DFT results

MACE-MPA-0+D3(BJ) (machine-learned potential) predicts that m-Li2ZrO3 has a cell volume per atom of 10.1 Å³ per atom. DFT-PBEsol gives orthorhombic TiSiGe [Fdd2] a cell volume per atom of 14.6 Å³ per atom. DFT-r2SCAN predicts that monoclinic Zn2CdHg3Te6 [Cm] has a cell volume per atom of 33.0 Å³ per atom. DFT-r2SCAN gives monoclinic AuIn [Pm] a cell volume per atom of 21.7 Å³ per atom. AM05 predicts that Ti2CN [P4/mmm] has a cell volume per atom of 9.5 Å³ per atom. DFT-PBE gives orthorhombic In2Ga3N2As3 [Imm2] a cell volume per atom of 20.2 Å³ per atom. DFT-PBE gives monoclinic HfNiSi4 [C2/m] a cell volume per atom of 15.7 Å³ per atom. DFT-r2SCAN gives zincblende ScN a cell volume per atom of 14.5 Å³ per atom. Measurements on ScN (Fm-3m) find a volume of 11.39 Å³/atom (diffraction). DFT-r2SCAN predicts that monoclinic ScYO3 [Cm] has a cell volume per atom of 13.6 Å³ per atom. PET-OMat-S (machine-learned potential) gives trigonal BaGa4Sn [P3m1] a cell volume per atom of 25.3 Å³ per atom. PET-MAD-S 1.6 (machine-learned potential) predicts that orthorhombic SrCaH4 [Pmc21] has a cell volume per atom of 13.3 Å³ per atom. DFT-PBEsol predicts that orthorhombic MgCdZn2O4 [Amm2] has a cell volume per atom of 13.4 Å³ per atom. PET-MAD-S 1.6 (machine-learned potential) gives K4SbP2 [Cmcm] a cell volume per atom of 33.0 Å³ per atom. WC gives tetragonal RhAl3 [P4/mmm] a cell volume per atom of 15.1 Å³ per atom. MACE-MPA-0 (machine-learned potential) predicts that triclinic Zn12SeSTe10 [P1] has a cell volume per atom of 28.4 Å³ per atom. r2SCAN+D4 predicts that rhombohedral Sb2SSeTe [R3m] has a cell volume per atom of 27.9 Å³ per atom. PET-OMat-S (machine-learned potential) predicts that monoclinic Pt3Li2 [C2/m] has a cell volume per atom of 14.3 Å³ per atom. DFT-PBE gives orthorhombic Ga2Al2PN3 [Fmm2] a cell volume per atom of 13.2 Å³ per atom. MACE-MPA-0 (machine-learned potential) gives tetragonal BaH2GeO4 [I-42d] a cell volume per atom of 13.2 Å³ per atom. DFT-PBE gives LiAg [R-3m] a cell volume per atom of 16.0 Å³ per atom. In experiments on LiAg (Pm-3m), the volume is 15.90 Å³/atom (diffraction). rev-vdW-DF2 predicts that rhombohedral MgIn2Se4 [R-3m] has a cell volume per atom of 27.6 Å³ per atom. DFT-r2SCAN predicts that rhombohedral ScAlO3 [R3c] has a cell volume per atom of 9.8 Å³ per atom. As measured, ScAlO3 (Pnma) has a volume of 9.30 Å³/atom (293 K, diffraction). r2SCAN+rVV10 predicts that B1 AlN has a cell volume per atom of 8.2 Å³ per atom. Measurements on AlN (P63mc) find a volume of 10.43 Å³/atom (diffraction). rVV10 gives AlInGa4N6 [Cmm2] a cell volume per atom of 11.6 Å³ per atom.